Computed values

compound  symmetry  case  measured  method  remark  result
HgZnCdSe₃  Cc, monoclinic  -  -  DD-r2SCANH  -  calculated band gap 1.2 eV
BaTa2As2O11  R-3m  +2.4% biaxial strain in the (11-20) plane  -  PET-MAD-S 1.6 (machine-learned potential)  -  volume 16 Å³/atom
CsPbO6I  P312  on the lattice of CsGeO6I  -  PBEsol  without LO-TO splitting  top optical phonon 696 cm-1
ZrGe₂O₆  P-31m, trigonal  -  -  revPBE0  -  calculated band gap 6.1 eV
Ba3SrTaNbO9  P3m1  -  -  AM05  -  volume 16 Å³/atom
NH₄I  Imm2, orthorhombic  at the lattice parameters of NH₄At  -  r2SCAN  -  calculated smallest direct gap 4.218 eV
BeCdSn₂P₄  I-4, tetragonal  -  -  PBEsol  doubtful  mean electron mass 0.11 m_e
Li2BaSnTe2Se2  Fmm2  -  -  PBEsol  -  hole mass (harmonic mean over directions) 0.573 m_e; shear modulus (Hill average) 13.92 GPa; Young's modulus (Hill average) 35.77 GPa; Poisson's ratio (Hill average) 0.285; longitudinal speed of sound in a polycrystal 3.075 km/s
Na₂HgS₂  I4/mmm, tetragonal  -  -  r2SCANh  -  calculated smallest direct gap 2.796 eV
InAlSb₂  P-4m2, tetragonal  -  -  r2SCAN  -  lattice constant a 4.499 Å; lattice constant c 6.369 Å; density 4.964 g/cm³; mean distance to the nearest neighbour 2.727 Å; shortest distance from Al to its first shell of neighbours 2.696 Å; longest distance from Al to its first shell of neighbours 2.696 Å
In₂Al₄N₃As₃  P3m1, trigonal  -  -  MACE-MPA-0 (machine-learned potential)  -  energy of formation -0.4 eV/atom
LaAlGe  I4₁md, tetragonal  -  volume 23.23 Å³/atom (diffraction)  HSE12s  -  volume 23 Å³/atom